Computed values

crystal; symmetry; system; observed; method; result
δ′-niobium nitride; -; silicon substituting for niobium, sublattice concentration 1/18; -; HSEsol; density of states within about 0.4 eV of the Fermi energy 0.172 states/eV per atom
magnesium iodide (MgI2); P3m1; -; -; GW (G0W0@r²SCAN); calculated direct band gap 5.857 eV
Sn2Ge5C; Pm; neutral missing tin atom (next to 2 C), simulation box of 32 atoms; -; r²SCAN; density of states within about 0.4 eV of the Fermi energy 0.222 states/eV per atom
Cs2GeCl5Br; I4mm; tellurium substituting for bromine, sublattice concentration 1/4; -; PBEsol; "net spin magnetic moment per cell 1 μB; largest single-site spin moment (m_max) 0.460 μB"
MgGaAs; C2; (100) surface, 3.7 Å film; -; PBEsol; ionization potential (IP) 4.52 eV
Pt4Ni3Cu9; Amm2; neutral missing platinum atom (next to 10 Cu and 2 Ni), relative to the pure elements, supercell of 32 atoms; -; r²SCAN; formation energy E_f 2.05 eV
BaCa2Sn; Cmcm; (110)-oriented surface, thickness t = 9.5 Å; -; r²SCAN+SOC; calculated electronic band gap 0.00 eV
HfPd2O6; P-31m; -; -; HSE06; "unit-cell parameter a 5.048 Å; cell length c 4.482 Å; density ρ 8.180 g/cm^3; mean nearest-neighbour (NN) spacing 1.986 Å; average distance from Hf to its 6 nearest neighbors 2.089 Å"
WMnFeAl; F-43m; -; -; MACE-MPA-0 (machine-learned potential); "isotropic aggregate V_P 5.638 km s⁻¹; polycrystalline shear wave velocity 2.876 km s⁻¹; Debye temperature from elastic constants 410.9 K"
Ti2VC3; I4/mmm; -; -; MACE-MPA-0 (machine-learned potential); V/N 9.8 A^3/atom
AgNCO; P2_1/m; arsenic substituting for carbon, sublattice concentration 1/8; -; r²SCAN+D3(BJ); "net spin magnetic moment per cell 1 μB; largest single-site spin moment (m_max) 0.339 μB"
Pb6S2Se3Te; P-3m1; neutral sulfur interstitial, simulation box of 36 atoms; -; rev-vdW-DF2; "calculated largest gap near E_F 0.259 eV; calculated highest occupied to lowest unoccupied eigenvalue gap 0.259 eV"
Ga5PAs4; Imm2; (100)-oriented surface, thickness t = 7.9 Å; -; LDA; ionization potential (IP) 5.24 eV
ZnCN2; R-3m; -; ZnCN2 (I-42d): volume 13.16 Å³/atom (293 K, diffraction); HSE06; V/N 10.8 A^3/atom
Cd2Zn3O5; Imm2; copper substituting for zinc (site 1 of 2), sublattice concentration 1/9; Cd0.4Zn0.6O (alloy, wurtzite, P63mc): optical gap 2.95 eV (direct, electrodeposited polycrystalline film, optical transmission); DD-RSH-CAM; "calculated largest gap near E_F 2.381 eV; calculated highest occupied to lowest unoccupied eigenvalue gap 2.381 eV; net spin magnetic moment per cell 1 μB; largest single-site spin moment (m_max) 0.899 μB"
vanadium(III) oxyfluoride (VOF); P4_12_12; (001)-oriented surface, thickness t = 9.1 Å; -; WC; vacuum work function 3.83 eV